Calculated properties

Ag₂HgGeS₂Se₂ (Fmm2), Bi-on-Se substitution (Bi_Se), 1 in every 8 substituted | HSE06 | calculated largest energy gap near the Fermi level 0.720 eV | calculated HOMO-LUMO gap 0.000 eV
GaAl₃P₃Sb (R3m), As-on-P substitution (As_P), 8.33% As doping | B3LYP | calculated largest energy gap near the Fermi level 1.815 eV | calculated HOMO-LUMO gap 1.815 eV
B-diniobium pentoxide, vanadium-on-Nb substitution, 1 in every 8 substituted | HSE06 | calculated largest energy gap near the Fermi level 3.808 eV | calculated HOMO-LUMO gap 3.808 eV; vs experiment: Nb2O5 (phase not stated): band gap = 3.4 eV (n-type)
barium zinc oxysulfide (BaZnOS) (P3m1) | HSE06 | calculated largest energy gap near the Fermi level 3.534 eV | calculated HOMO-LUMO gap 3.534 eV; vs experiment: BaZnOS (orthorhombic): band gap = 3.9 eV
GaAl₄As₂Sb₃ (P1), neutral vacant Sb site (Va_Sb) (next to 4 Al), 40 atoms per supercell | B3LYP | calculated largest energy gap near the Fermi level 0.863 eV | calculated HOMO-LUMO gap 0.863 eV | net spin magnetisation per cell 1 μ_B | largest local spin magnetic moment μ_spin 0.145 μ_B
triclinic CaGe₂O₅, H-on-O substitution (H_O) (site 1 of 5), 1 in every 20 substituted | HSE06 | calculated largest energy gap near the Fermi level 3.017 eV | calculated HOMO-LUMO gap 1.005 eV | net spin magnetisation per cell 1 μ_B | largest local spin magnetic moment μ_spin 0.161 μ_B
WMoO₆ (Pm), Cl-on-O substitution (Cl_O) (site 1 of 6), 1 in every 24 substituted | LDA (remark: doubtful) | calculated largest energy gap near the Fermi level 1.026 eV
orthorhombic CZSiS | DD-RSH-CAM | calculated largest energy gap near the Fermi level 3.279 eV | calculated HOMO-LUMO gap 3.279 eV; vs experiment: optical gap = 3.25 eV (orthorhombic wurtz-stannite, optical band edge)
Ga₂TeS, Ge-on-Ga substitution (Ge_Ga) (next to 1 Ga, 1 S and 2 Te) in a sheet, 1 in every 16 substituted | SOGGA | calculated largest energy gap near the Fermi level 1.173 eV | calculated HOMO-LUMO gap 0.000 eV
In5AlSb6 (P3m1), As substituting for Sb (site 4 of 6), 1 in 18 | HSE06 | calculated largest energy gap near the Fermi level 0.378 eV | calculated HOMO-LUMO gap 0.378 eV
BaCu₂GeS₄ (P3₁21), neutral vacant S site (Va_S) (site 2 of 2), 24 atoms per supercell | rev-vdW-DF2 | calculated largest energy gap near the Fermi level 1.364 eV | calculated HOMO-LUMO gap 1.364 eV; vs experiment: undoped BaCu2GeS4 (P3121): band gap = 2.49 eV (UV-vis diffuse reflectance)
chalcopyrite copper aluminium ditelluride, Cr-on-Al substitution (Cr_Al), 1 in every 8 substituted | r²SCAN | calculated largest energy gap near the Fermi level 1.192 eV | calculated HOMO-LUMO gap 0.000 eV; vs experiment: undoped CuAlTe2 (I-42d): band gap = 2.06 eV